Q: What does PBEsol give for tetragonal aluminum gallium arsenide AlGaAs2 (P-4m2)?
A: The cell volume per atom is 22.8 A^3/atom.

Task: estimate the MACE-MPA-0 (machine-learned potential) result for monoclinic tin silicide SnSi4 (Cm) (-2.4% equibiaxial strain in (001)).
Answer: cell volume per atom 22.5 A^3/atom

Task: estimate the PET-MAD-S 1.6 (machine-learned potential) result for trigonal InAl2P2N (P3m1).
Answer: E_form -0.39 eV atom⁻¹

Task: estimate the PBEsol result for trigonal Al2NP (P3m1) (+2% equibiaxial strain in (0001)).
Answer: cell volume per atom 15.4 A^3/atom

Q: What does PBEsol give for hexagonal TaNbCo6 intermetallic (P-6m2) (+2.4% strain applied along the [0001] axis)?
A: The cell volume per atom is 11.7 A^3/atom.

Task: estimate the PET-OMat-S (machine-learned potential) result for cubic GeS (Fm-3m).
Answer: cell volume per atom 20.1 A^3/atom
Measurements on GeS (Pnma) find a volume of 20.48 Å³/atom (diffraction).

Q: What does PBEsol give for SbAs (C2)?
A: The cell volume per atom is 26.0 A^3/atom.
Measurements on SbAs (R-3m) find a volume of 25.35 Å³/atom (diffraction).

Task: estimate the MACE-MPA-0 (machine-learned potential) result for monoclinic magnesium tin oxide MgSn5O6 (Cm).
Answer: E_form -1.58 eV atom⁻¹

Q: What does PBEsol give for orthorhombic osmium silicide Os2Si3 (Pbcn) (+3% equibiaxial strain in (001))?
A: The directionally averaged hole effective mass (harmonic mean) is 0.740 m_e, the total energy per atom referenced to zero strain is 35.11 meV per atom and the average in-plane stress (tensile positive) is 12.91 GPa.

Q: What does r2SCAN give for cubic RbO4Cl (F-43m)?
A: The cell volume per atom is 18.4 A^3/atom.
In experiments on it, the volume is 18.65 Å³/atom (diffraction).

Task: estimate the PBEsol result for cubic zinc antimonide Zn3Sb2 (Pn-3m) (pressurized to 1.5 GPa).
Answer: cell volume per atom 23.7 A^3/atom

Task: estimate the LDA (VWN) result for hexagonal titanium vanadium germanide Ti3V2Ge3 (P63/mcm) (-1.6% strain applied along the [0001] axis).
Answer: D(E) averaged from about 0.4 eV below to about 0.4 eV above EF 0.748 states/eV per atom